DFT results

Calculations on chalcopyrite BeCN2 (I-42d, #122) with QSGW with the vertex yield a band gap by QSGW with the vertex of 6.27 eV and a least direct gap by QSGW with the vertex of 6.27 eV.

With QSGW with the vertex, we obtain for wurtzite gallium arsenide a band gap by QSGW with the vertex of 1.57 eV and a least direct gap by QSGW with the vertex of 1.57 eV. In the lab, GaAs (sphalerite, F-43m) shows a band gap of 1.42 eV (298 K). In the lab, GaAs (zincblende, F-43m) shows a band gap of 1.42 eV (297 K, earlier measurement quoted from literature).

Calculations on Sc2CF2 (R-3m, #166) with QSGW with the vertex yield a band gap by QSGW with the vertex of 2.26 eV and a least direct gap by QSGW with the vertex of 2.69 eV.

Calculations on Li4NCl (R-3m) with QSGW with the vertex yield a band gap by QSGW with the vertex of 4.23 eV and a least direct gap by QSGW with the vertex of 4.31 eV.